C2H6O6Zn (P21/c): calculated and measured properties

Volume
- calculated, r2SCAN+rVV10: 9.12 Å³/atom
- lab: 9.51 Å³/atom (213 K, diffraction)